First-principles data

Formula & Space group & Case & Method & Remark & Highest zone-center phonon [cm-1] & measured \\
\hline
Li$_2$RbTe$_2$Tl & P4mm, tetragonal & - & LDA & without LO-TO splitting & 333 & - \\
orthorhombic NbV2Ge & Ama2 & - & PBEsol & without LO-TO splitting & 256 & - \\
Hg$_4$PbSeTe$_4$ & Imm2, orthorhombic & - & PBEsol & without LO-TO splitting & 148 & - \\
ordered GaP$_{0.5}$As$_{0.5}$ & P3m1, trigonal & - & GFN1-xTB (tight binding) & without LO-TO splitting & 327 & - \\
CaCrBr6 & R-3 & - & PBEsol & without LO-TO splitting & 244 & - \\
Ru$_3$V$_5$ & P4/mmm, tetragonal & - & PBEsol & without LO-TO splitting & 324 & - \\
RbIrS2 & P-3m1 & - & HISS & without LO-TO splitting & 358 & - \\
barium cadmium tungsten oxide (Ba2CdWO6) & No. 225 & on the lattice of Ba2MnWO6 & r²SCAN & without LO-TO splitting & 906 & unstrained Ba2CdWO6 (Fm-3m): highest zone-centre phonon 845 cm⁻¹ (powder, Raman) \\